r²SCAN gives K4MgP14 (P1) a volume of 28 Å³/atom.

HSEsol predicts that K2Cu4O3 (I-4m2) has a volume of 18 Å³/atom.

Experiment gives Si (Fd-3m) a volume of 20.02 Å³/atom (298 K, diffraction). r²SCANh predicts that Si (P42/ncm) has a volume of 21 Å³/atom.

r²SCAN+rVV10 gives Cs2HgZn2SiTe6 (C2/c) a volume of 36 Å³/atom.

r²SCAN+rVV10 gives K3MgBiCN2 (P3m1) a volume of 25 Å³/atom.

r²SCAN predicts that La3Ru8B6 (Fmmm) has a volume of 14 Å³/atom.

rev-vdW-DF2 gives In4Te2Se3 (P-3m1) a volume of 28 Å³/atom.

HSE06 gives Sr2Te7O16 (C2) a volume of 17 Å³/atom.

r²SCAN gives Ti2SeS (P-6m2) a volume of 16 Å³/atom.

In experiments on AgTe (Pnma), the volume is 25.74 Å³/atom (diffraction). r²SCAN+rVV10 gives AgTe (P-3m1) a volume of 27 Å³/atom.

HSE06 predicts that MoB2O6 (C2) has a volume of 18 Å³/atom.

r²SCAN predicts that MgGeAs2 (P-4m2) has a volume of 25 Å³/atom.

r²SCAN+rVV10 predicts that OsAlP (Aea2) has a volume of 14 Å³/atom.

r²SCAN gives Mg2Zn (Pnnm) a volume of 19 Å³/atom.

HSE06 gives KCd3InTe5 (P213) a volume of 42 Å³/atom.

r²SCAN gives TiAl3 (I4/mmm) a volume of 16 Å³/atom.